DFT results

orthorhombic C₄H₁₀NO₅Re [Pca2₁] (at 1.5 GPa) was studied in MACE-MPA-0+D3(BJ) (machine-learned potential), where its volume equals 9 Å³ per atom. When C4H10NO5Re (Pca21) at ambient pressure is measured, the volume is 9.40 Å³/atom (100 K, diffraction).

CaLa2PbO6 [R-3] was studied in HSE06, where its volume equals 15 Å³ per atom.